Compound	Symmetry	Case	Functional	Remark	Result	experimental value
Hf1 Sr1 Te6	-	ultrathin sheet, strained +2% along both in-plane axes	DFT-PBEsol	-	average nearest-neighbor distance 3.078 Å; distance between the outermost atomic planes 9.012 Å; distance from tellurium to the closest atom in its first coordination shell 2.902 Å; first-shell Te bond distance (max.) 3.760 Å	-
Fe4 Pb1 Si3	#146	-	MACE-MPA-0 (machine-learned potential)	-	volume per atom 13.2 Å^3/atom	-
As1 Ga1 In1 P1	#156	-	DFT-PBE	-	E_form -0.28 eV atom⁻¹	-
Ge1 Si3 Ti2	#5	under +0.75% shear between [100] and [010]	DFT-PBE	-	average nearest-neighbor distance 2.569 Å; distance from germanium to the closest atom in its first coordination shell 2.573 Å; first-shell Ge bond distance (max.) 2.839 Å	-
In5 N6 Y1	#10	-	DFT-PBEsol	-	⟨d⟩ from the In site to its 6 NNs 2.334 Å	-
CdZn4Se5	I-4m2	-1% biaxial strain in the (100) plane	Stillinger-Weber (force field)	-	elastic strain energy 1.709 meV/atom; mean biaxial stress (tension positive) -1.147 GPa	-
As1 Ga2 P1	#8	(100) plane strained biaxially by -3%, remaining dimensions unchanged	GW (G0W0 from PBE)	-	theoretical E_g 1.50 eV	unstrained GaP0.5As0.5 (alloy, F-43m): band gap = 2.05 eV
LiB	P63/mmc	+6.75% shear strain between [0001] and [1-100]	RPBE	-	electronic density of states near the Fermi level (within about 0.2 eV) 0.150 states/eV per atom; average electron speed at the Fermi level 5.645 10⁵ m/s; elastic strain energy 1.334 meV/atom; tangential stress 0.569 GPa	-
Nb1 W3	#10	-	DFT-PBE	-	volume per atom 16.5 Å^3/atom	-
Co1 Fe1	#166	-	DFT-PBEsol	-	electronic density of states near the Fermi level (within about 0.2 eV) 1.144 states/eV per atom; average electron speed at the Fermi level 2.824 10⁵ m/s; spin polarization near the Fermi level -59.22 %; largest local spin magnetic moment μ_spin 2.498 μ_B	Co1 Fe1 (CuZn type, Pm-3m): ordered moment = 3 μB (for Fe, ordered state)
Mg2 S5 Zn3	#160	-	DFT-PBEsol	-	length of lattice vector a 3.860 Å; lattice parameter c 47.65 Å; ρ 3.282 g/cm³; average nearest-neighbor distance 2.349 Å	-
B2 AuZn	Pm-3m	-1% biaxial strain in the (001) plane	PET-MAD-S 1.6 (machine-learned potential)	-	elastic strain energy 0.253 meV/atom; mean biaxial stress (tension positive) -0.237 GPa	-
Ge3 Si5	#38	(001) plane strained biaxially by +4.5%, remaining dimensions unchanged	GFN1-xTB (tight binding)	-	frequency of the lowest Γ-point optical mode (negative values denote imaginary frequencies) 73.11 1/cm	-
ScBiO3	R3c	-	DFT-PBEsol	-	theoretical minimum direct band gap 3.151 eV	-
Al2 Bi1 O6 Ti1	#155	-	DFT-HSE06	-	largest local spin magnetic moment μ_spin 0.766 μ_B	-
Gd1 N7 Si4 Sr1	#186	-	PBE+U	-	length of lattice vector a 6.090 Å; lattice parameter c 9.944 Å	-
Cd4 Pb4 S7 Se1	#8	-	PET-MAD-S 1.6 (machine-learned potential)	-	E_form -0.65 eV atom⁻¹	-
Al5 As8 In3	#8	-	BLYP+D3	doubtful: it includes the strain energy of another functional's geometry	E_form -0.60 eV atom⁻¹	-
cubic perovskite RbMgF₃	#221	-	DFT-PBEsol	doubtful	directionally averaged hole effective mass (harmonic mean) 2.465 m_e	-
kyanite (Al2SiO5)	P-1	-	DFT-r2SCAN	-	length of lattice vector a 5.568 Å; unit-cell parameter b 7.123 Å; lattice parameter c 7.851 Å; ρ 3.671 g/cm³; average nearest-neighbor distance 1.717 Å; d_min(Al–any atom) 1.819 Å	a = 7.12, b = 7.848, c = 5.574 Å (single crystal, single-crystal X-ray diffraction, on the paper's own axes), density = 3.675 g/cm³ (kyanite, X-ray density)
beta-Sn3N4	P63/m	-	revPBE+D3(BJ)	-	E_form 0.24 eV atom⁻¹	-
2H-SiC	P63mc	at 10 GPa	Vashishta (force field)	-	enthalpy relative to the zinc-blende phase 8.76 meV/atom	-
Cd1 Na1 O2	#123	-	rSCAN	-	electronic density of states near the Fermi level (within about 0.2 eV) 0.950 states/eV per atom; average electron speed at the Fermi level 1.987 10⁵ m/s	-
NaInSe2	R-3m	-	DFT-PBEsol	-	theoretical minimum direct band gap 1.224 eV	-
HfSi2O6	C2	-	r2SCANh	-	theoretical E_g 6.59 eV	-
Mo2Ni	Fm-3m	-	DFT-r2SCAN	doubtful: it includes the strain energy of another functional's geometry	E_form 0.73 eV atom⁻¹	-
S3 Se1 Ta1 W1	#156	-	DFT (LDA)	-	electronic density of states near the Fermi level (within about 0.2 eV) 0.433 states/eV per atom	-
Ag3MnI6O18	P-1	-	PBE+U	-	volume per atom 15.5 Å^3/atom	volume = 14.88 Å³/atom (293 K, diffraction)
O3 Pd1 Se1	-	ultrathin sheet, strained +1.5% along both in-plane axes	DFT (LDA)	-	VBM depth below vacuum 5.68 eV	-
Ag1 N4 Sc2 Ti1	#187	-	PET-MAD-S 1.6 (machine-learned potential)	-	G_Hill 41.62 GPa; Hill-averaged Young's modulus 114.8 GPa; elastic stiffness coefficient c11 215.0 GPa; elastic stiffness coefficient c12 182.8 GPa; elastic stiffness coefficient c13 96.42 GPa; elastic stiffness coefficient c33 252.8 GPa	-
CoPt3Si8	Cmmm	-	DFT-PBE	-	first-shell Si bond distance (max.) 3.031 Å	-
Hf1 Te3	-	ultrathin sheet	WC	without LO-TO splitting	highest optical phonon frequency at Γ 194 1/cm	-